DFT results

crystal & space group & system & functional & remark & result & observed \\
\hline
MgNiGeO$_4$ & Imma & - & r²SCAN+U+rVV10 & - & density 5.25 g/cm³; energy above competing phases -8 meV/atom & - \\
Cu$_2$FeAlO$_4$ & Pmn2$_1$ & - & r²SCAN+U & - & density 4.95 g/cm³; energy above competing phases 158 meV/atom & - \\
MnFeF$_5$ & C2/c & - & r²SCAN+U & - & net moment 0.00 μB/atom & - \\
TeSe$_2$ & R$\bar{3}$m & - & HSE & - & calculated least direct gap 0.43 eV & - \\
NiSn$_3$ & P6$_3$/m & - & r²SCAN & - & calculated band gap 0.00 eV & - \\
Y4Ni3HfO14 & R-3m & (0001) surface, no spin & r²SCAN+U & may be polar & surface energy 1.35 J/m2 & - \\
KNi2CoO6 & C2/m & - & r²SCAN+U & - & shear modulus 41 GPa; Young's modulus 104 GPa & - \\
Li$_2$SiN$_4$S & I$\bar{4}$ & (0 0 1) face & r²SCAN & may be polar & surface energy 2.00 J/m2 & - \\
LuTiO$_3$ & Pnma & - & Boltzmann equation in r²SCAN+U & - & share of the lattice thermal conductivity that is tunnelling between modes at 300 K by the Boltzmann equation in r2SCAN+U 11.09 %; mean width of the phonons, as a share of their frequency, at 300 K by the Boltzmann equation in r2SCAN+U 2.52 % & - \\
Ba$_2$PdO$_3$ & Immm & - & r²SCAN+rVV10 & - & volume 17.2 Å³/atom & volume = 17.39 Å³/atom (diffraction) \\
Ca$_4$SnTe$_5$ & I4/m & - & r²SCAN+rVV10 & - & density 4.74 g/cm³; energy above competing phases 17 meV/atom; cohesive energy 4.07 eV/atom & - \\
Bi$_2$MnTiO$_6$ & Pc & - & r²SCAN+U & - & largest atomic moment 4.11 μB; magnetisation 0.00 T; lead of parallel spins over the best other order -1 meV per magnetic atom & - \\